Simulation summary

Formula  Space group  Theory  Estimated ΔE_Stokes(Ce³⁺) [eV]  Predicted full width at half maximum of each of the two Ce³⁺ emission sub-bands at 300 K [meV]
Ba2SrCa2Si2N6  C2/c, #15  an estimate of Ce³⁺'s light (r²SCAN+U ΔSCF and a learned potential's force constants)  0.66  336
Ba2Ca2MgSi2N6  C2/c  an estimate of Ce³⁺'s light (r²SCAN+U ΔSCF and a learned potential's force constants)  0.43  274
Li8Sr3Ca3Si4N12  P1, #1  an estimate of Ce³⁺'s light (PBEsol ΔSCF and a learned potential's force constants)  0.43  271
Li8Sr3Ca3CuP3N12  P21, #4  an estimate of Ce³⁺'s light (r²SCAN+U ΔSCF and a learned potential's force constants)  0.45  283